DFT results

orthorhombic ordered Hf0.5Zr0.5O2 [#65], +3% [001] uniaxial strain, lateral dimensions fixed; GGA-PBE (remark: without LO-TO splitting); top optical phonon 735 cm⁻¹
Ti5HfCN5 [P3m1]; GFN1-xTB (tight binding) (remark: without LO-TO splitting); top optical phonon 580 cm⁻¹
MgZnSe2 [P3m1]; SevenNet-l3i5 (machine-learned potential) (remark: without LO-TO splitting); top optical phonon 301 cm⁻¹
cubic Ba2YNbO6 [#225], [110], [001] shear strain component = +1.8%; PET-OMAD-S (machine-learned potential) (remark: without LO-TO splitting); top optical phonon 788 cm⁻¹ [observed: unstrained Ba2YNbO6 (Fm-3m): highest zone-centre phonon 806 cm⁻¹ (powder, Raman)]
monoclinic Ga6P4SbAs [#8]; GGA-PBEsol (remark: without LO-TO splitting); top optical phonon 372 cm⁻¹
cubic LiCrRu2 [#225]; MACE-MPA-0 (machine-learned potential) (remark: without LO-TO splitting); top optical phonon 420 cm⁻¹
tetragonal Zn2NCl [#115]; MACE-MPA-0 (machine-learned potential) (remark: without LO-TO splitting); top optical phonon 490 cm⁻¹
MnCo7 [P4/mmm]; MEAM (force field) (remark: without LO-TO splitting); top optical phonon 262 cm⁻¹
trigonal CaCd2P2 [#164], in the CaCd2As2 lattice; GGA-PBE (remark: without LO-TO splitting); top optical phonon 218 cm⁻¹
SnSi3C2Ge2 [P3m1]; GFN1-xTB (tight binding) (remark: without LO-TO splitting); top optical phonon 778 cm⁻¹
cubic HgTe [#216], -1.6% strain applied along the [110] axis; GGA-PBE (remark: without LO-TO splitting); top optical phonon 99 cm⁻¹ [observed: HgTe (zinc blende, F-43m): highest zone-centre phonon 116 cm⁻¹ (film, 1.5 K, resonant Raman scattering)]
cubic SrS [#225], in the SrSe lattice; PET-OMat-S (machine-learned potential) (remark: without LO-TO splitting); top optical phonon 125 cm⁻¹ [observed: unstrained SrS (NaCl type, Fm-3m): zone-centre TO phonon 194 cm⁻¹]
MoWS4, sheet, +6% biaxial strain in its plane; GGA-PBE (remark: without LO-TO splitting); top optical phonon 411 cm⁻¹
cubic perovskite CsCaF3 [#221]; WC (remark: without LO-TO splitting); top optical phonon 388 cm⁻¹
PbSn [P63/mmc]; PET-MAD-S 1.6 (machine-learned potential) (remark: without LO-TO splitting); top optical phonon 90 cm⁻¹
alpha-Al2O3 [R-3c], -1.2% biaxial strain in the (0001) plane; GGA-PBE (remark: without LO-TO splitting); top optical phonon 737 cm⁻¹ [observed: unstrained Al2O3 (corundum, R-3c): highest zone-centre phonon 751 cm⁻¹ (ceramic, Raman backscattering)]
hcp Ir [P63/mmc]; GFN1-xTB (tight binding) (remark: without LO-TO splitting); top optical phonon 104 cm⁻¹
cubic Na3Sb [#225], in the Na3As lattice; GGA-PBEsol (remark: without LO-TO splitting); top optical phonon 199 cm⁻¹
InAlPAs [P3m1]; GFN1-xTB (tight binding) (remark: without LO-TO splitting); top optical phonon 385 cm⁻¹
zircon ThGeO4, -1% strain applied along the [100] axis; r²SCAN (remark: without LO-TO splitting); top optical phonon 834 cm⁻¹
2H-AlP, (0001) biaxial strain, ε = -1%; GFN1-xTB (tight binding) (remark: without LO-TO splitting); top optical phonon 385 cm⁻¹
Mo2S2SeTe [P3m1], +0.5% biaxial strain in the (0001) plane; rVV10 (remark: without LO-TO splitting); top optical phonon 405 cm⁻¹
ReMoO6 [P4mm]; GGA-PBEsol (remark: without LO-TO splitting); top optical phonon 947 cm⁻¹
rhombohedral WSSe [#160]; PBE+D3(BJ) (remark: without LO-TO splitting); top optical phonon 417 cm⁻¹ [observed: WSSe (P3m1): highest zone-centre phonon 422 cm⁻¹ (film, 1 layer, 10 K, Raman)]